First-principles data

Zn3SSeTe (space group Cm) / HSE06@PBE / computed smallest direct gap 1.870 eV
FePdGeSi (space group P2_1) / DFT-PBE / energy of formation -0.27 eV per atom
SnS2, sheet / DFT-r2SCAN / ionization potential 7.13 eV
PbIn2ZrO6 (space group R32) / TPSS / mean electron mass 0.85 electron masses
rock-salt TiC (space group Fm-3m) / MS2 / density of states within about 0.2 eV of the Fermi level 0.131 states/eV per atom
Nb2WMoS8 (niobium tungsten molybdenum sulfide) (space group Pmm2) / GFN1-xTB (tight binding) (remark: doubtful: this method may have relaxed the cell to another structure than the given one) / volume 16.8 Å³ per atom
GeSn3S5Se3 (space group Pm), +0.8% biaxial strain in the (001) plane / PBE+D3(BJ) / energy relative to the unstrained cell 1.176 meV/atom / mean in-plane stress, positive in tension 1.071 GPa
antiperovskite MgCo3C / DFT-PBEsol / lattice constant a 3.729 Å / density 6.827 g/cm³ / mean distance to the nearest neighbour 2.019 Å [experiment: a = 3.802 Å (powder X-ray diffraction)]
ordered In1.5Al0.5O3 (space group R3), +1.5% biaxial strain in the (11-20) plane / DFT-r2SCAN / energy relative to the unstrained cell 4.210 meV/atom / mean in-plane stress, positive in tension 4.165 GPa
Li-Cd-Sn compound Li2CdSn (space group P-6m2) / SCAN / volume 20.8 Å³ per atom
LuYAl2O6 (lutetium yttrium aluminum oxide) (space group R32), at 6 GPa / MACE-MPA-0 (machine-learned potential) / volume 9.9 Å³ per atom
ordered Sn0.25Si0.75 (space group R3m), on the lattice of GeSi3 / DFT-PBEsol (remark: without LO-TO splitting) / top optical phonon 530 cm⁻¹
Ga6P3As2Sb (space group Cm) / PBE0@PBE / computed band gap 1.69 eV
Mn6FeNi7 (space group P4/mmm) / DFT-PBE / net moment 2.14 μB per atom
Cs-K-Ag-Bi compound Cs3KAg2Bi2 (space group Pm) / DFT-PBE (remark: doubtful) / hole mass (harmonic mean over directions) 2.734 m_e
KLaSn2O6 (space group P4/mmm) / DFT-PBEsol / mean electron mass 0.21 electron masses
KBiZr2O6 (potassium bismuth zirconium oxide) (space group P4/mmm) / HSE06@PBE / computed band gap 3.42 eV
AuGaNI (space group R3m) / DFT-PBEsol (remark: doubtful) / mean Fermi velocity 6.132 10⁵ m/s
MnTe (space group P63/mmc) / DFT-PBE / mean Fermi velocity 3.415 10⁵ m/s / largest spin moment on one atom 3.817 μB [experiment: ordered moment = 4.62 μB (for Mn, at 2 K, by neutron diffraction, on a single crystal)]
Si8C7Ge (space group Pm), +1% biaxial strain in the (100) plane / DFT-PBEsol / lattice constant a 5.526 Å / lattice constant b 3.156 Å / lattice constant c 10.78 Å / density 3.423 g/cm³ / mean distance to the nearest neighbour 1.922 Å / shortest distance from C to its first shell of neighbours 1.862 Å
Si2GeC (space group P6_3mc), +3% biaxial strain in the (0001) plane / r2SCAN+SOC / density of states at the Fermi level 0.129 states/eV per atom
CdTiO2Se (space group P4/mmm) / optB86b-vdW / density of states within about 0.2 eV of the Fermi level 0.162 states/eV per atom
Hf2Ta3C5 (space group R-3m) / PET-MAD-S 1.6 (machine-learned potential) (remark: without LO-TO splitting) / top optical phonon 660 cm⁻¹
Ru-Ir-Co compound Ru3Ir2Co (space group C2/m), +0.5% biaxial strain in the (100) plane / DFT-PBEsol (remark: doubtful) / net moment 0.09 μB per atom
Nb2O2F3 (space group C2/c), +3% biaxial strain in the (001) plane / DFT-PBE (remark: doubtful) / density of states within about 0.4 eV of the Fermi level 0.397 states/eV per atom
Sn2Si4C3Ge3 (space group Cm) / DFT-r2SCAN / shortest distance from C to its first shell of neighbours 1.898 Å / longest distance from C to its first shell of neighbours 2.291 Å
Fe-Co-Mn compound Fe3Co2Mn (space group P-3m1) / LAK / density of states within about 0.2 eV of the Fermi level 0.548 states/eV per atom / spin polarisation near the Fermi level -60.25 % / largest spin moment on one atom 2.997 μB
WSeTe, freestanding sheet / PET-OMat-S (machine-learned potential) (remark: without LO-TO splitting) / top optical phonon 276 cm⁻¹
KYS2 (potassium yttrium sulfide) (space group R-3m), -1.5% uniaxial strain along [1-100] / DFT-PBE / volume 26.0 Å³ per atom [experiment: unstrained KYS2 (R-3m): volume = 25.54 Å³/atom (293 K, diffraction)]
Ge5Si (space group Imm2), -3% uniaxial strain along [100] / RPBE / lowest optical phonon at the zone centre (negative if imaginary) 76.34 cm⁻¹
ordered Ge0.25Si0.75 (space group Pmc2_1), +4.5% shear strain between [001] and [100] / PET-MAD-S 1.6 (machine-learned potential) / lowest optical phonon at the zone centre (negative if imaginary) 83.67 cm⁻¹
wurtzite AlN (space group P63mc), -1% biaxial strain in the (0001) plane / DFT-HSE06 / computed band gap 5.59 eV [experiment: unstrained AlN (adamantine, P63mc): band gap = 6.2 eV (300 K)]